According to LDA, SnSi2O6 in C2 (+1% uniaxial strain along [100]) has an a-axis length of 9.125 Å, a lattice parameter b of 4.755 Å, a c-axis lattice parameter of 5.589 Å, a theoretical density of 3.710 g cm⁻³, an average nearest-neighbour interatomic distance of 1.654 Å and a shortest center-to-vertex distance in the Si coordination polyhedron of 1.614 Å.
According to PBEsol, monoclinic ordered In0.6Al0.4As0.8Sb0.2 in Cm, No. 8 has an a-axis length of 22.03 Å, a lattice parameter b of 4.256 Å, a c-axis lattice parameter of 6.010 Å, a theoretical density of 5.019 g cm⁻³, an average nearest-neighbour interatomic distance of 2.542 Å and a lattice angle β of the conventional cell of 105.6 °.
According to PBE+D3(BJ), Ga5Al3Se8 in P3m1 (+3% biaxial strain in the (0001) plane) has an a-axis length of 3.873 Å, a c-axis lattice parameter of 31.49 Å, a theoretical density of 4.309 g cm⁻³, an average nearest-neighbour interatomic distance of 2.493 Å, a shortest center-to-vertex distance in the Ga coordination polyhedron of 2.455 Å and a longest center-to-vertex distance in the Ga coordination polyhedron of 2.516 Å.
At the PBE level, monoclinic BaNi2Sn2 in P21/m, No. 11 shows an a-axis length of 4.686 Å, a lattice parameter b of 4.560 Å, a c-axis lattice parameter of 10.47 Å and a lattice angle β of the conventional cell of 93.20 °.
At the r2SCAN level, monoclinic CdSnGe2O7 in C2, No. 5 shows an a-axis length of 6.912 Å, a lattice parameter b of 8.669 Å, a c-axis lattice parameter of 4.866 Å, a theoretical density of 5.689 g cm⁻³, an average nearest-neighbour interatomic distance of 1.817 Å and a lattice angle β of the conventional cell of 102.1 °.
According to PBE, rhombohedral MoNbCN in R3m, No. 160 (at 12 GPa) has an a-axis length of 3.102 Å, a c-axis lattice parameter of 15.07 Å, a theoretical density of 8.526 g cm⁻³, an average nearest-neighbour interatomic distance of 2.125 Å, a shortest center-to-vertex distance in the Nb coordination polyhedron of 2.168 Å and a longest center-to-vertex distance in the Nb coordination polyhedron of 2.191 Å.
At the PBE+D3(BJ) level, MoW3S8 in Imm2 shows an a-axis length of 3.153 Å, a lattice parameter b of 24.23 Å, a c-axis lattice parameter of 5.461 Å, a theoretical density of 7.196 g cm⁻³ and an average nearest-neighbour interatomic distance of 2.404 Å.
At the PBEsol level, monoclinic IrCoSi2 in P21, No. 4 (+2.4% uniaxial strain along [001]) shows an a-axis length of 4.523 Å, a lattice parameter b of 4.557 Å, a c-axis lattice parameter of 4.689 Å, a theoretical density of 10.56 g cm⁻³, an average nearest-neighbour interatomic distance of 2.362 Å and a shortest center-to-vertex distance in the Ir coordination polyhedron of 2.383 Å.
According to PBE, Cu in Fm-3m has an a-axis length of 3.632 Å, a theoretical density of 8.810 g cm⁻³ and an average nearest-neighbour interatomic distance of 2.568 Å. As measured, Cu (Fm-3m) has a = 3.61 Å (fcc, 298 K) and a density of 8.94 g/cm³ (fcc).
At the PBE+U level, Fe2Sb3O7 in Cmc21 shows an a-axis length of 19.73 Å, a lattice parameter b of 5.757 Å and a c-axis lattice parameter of 6.005 Å.
At the LDA level, trigonal Ge5Si2C in P3m1, No. 156 (+0.5% biaxial strain in the (0001) plane) shows an a-axis length of 3.774 Å, a c-axis lattice parameter of 12.34 Å, a theoretical density of 4.708 g cm⁻³, an average nearest-neighbour interatomic distance of 2.221 Å, a shortest center-to-vertex distance in the Ge coordination polyhedron of 2.253 Å and a longest center-to-vertex distance in the Ge coordination polyhedron of 2.443 Å.
At the PBE level, orthorhombic TiPdSi2 in Pmn21, No. 31 (+3% uniaxial strain along [100]) shows an a-axis length of 4.034 Å, a lattice parameter b of 5.748 Å, a c-axis lattice parameter of 5.060 Å, a theoretical density of 5.958 g cm⁻³, an average nearest-neighbour interatomic distance of 2.558 Å and a shortest center-to-vertex distance in the Ti coordination polyhedron of 2.599 Å.
At the PBE level, RhSi in P21/c (-3.6% uniaxial strain along [001]) shows an a-axis length of 4.646 Å, a lattice parameter b of 4.663 Å, a c-axis lattice parameter of 5.434 Å, a theoretical density of 8.180 g cm⁻³, an average nearest-neighbour interatomic distance of 2.411 Å and a shortest center-to-vertex distance in the Si coordination polyhedron of 2.411 Å. As measured, RhSi (P21/c) has a = 4.588, b = 4.568, c = 5.535 Å (on the paper's own axes). As measured, unstrained RhSi (B20, P213) has a density of 8.5 g/cm³ (X-ray density).
At the r2SCAN level, CsCl-type ZrCu shows an a-axis length of 3.255 Å, a theoretical density of 7.454 g cm⁻³, an average nearest-neighbour interatomic distance of 2.819 Å, a shortest center-to-vertex distance in the Zr coordination polyhedron of 2.819 Å and a longest center-to-vertex distance in the Zr coordination polyhedron of 2.819 Å. Experiment gives it a = 3.262 Å (experimental value quoted from Pearson's handbook). Experiment gives ZrCu (amorphous, metallic glass) a density of 7.33 g/cm³.
At the r2SCAN level, orthorhombic ordered CdSe0.5S0.25Te0.25 in Pmm2, No. 25 (-1.5% uniaxial strain along [100]) shows an a-axis length of 4.307 Å, a lattice parameter b of 8.756 Å, a c-axis lattice parameter of 6.213 Å, a theoretical density of 5.438 g cm⁻³, an average nearest-neighbour interatomic distance of 2.626 Å and a shortest center-to-vertex distance in the Se coordination polyhedron of 2.656 Å.
At the PBEsol level, rhombohedral Cr2VWMn4 in R-3m, No. 166 shows an a-axis length of 4.021 Å, a c-axis lattice parameter of 19.76 Å, a theoretical density of 10.05 g cm⁻³, an average nearest-neighbour interatomic distance of 2.408 Å, a shortest center-to-vertex distance in the V coordination polyhedron of 2.395 Å and a longest center-to-vertex distance in the V coordination polyhedron of 2.446 Å.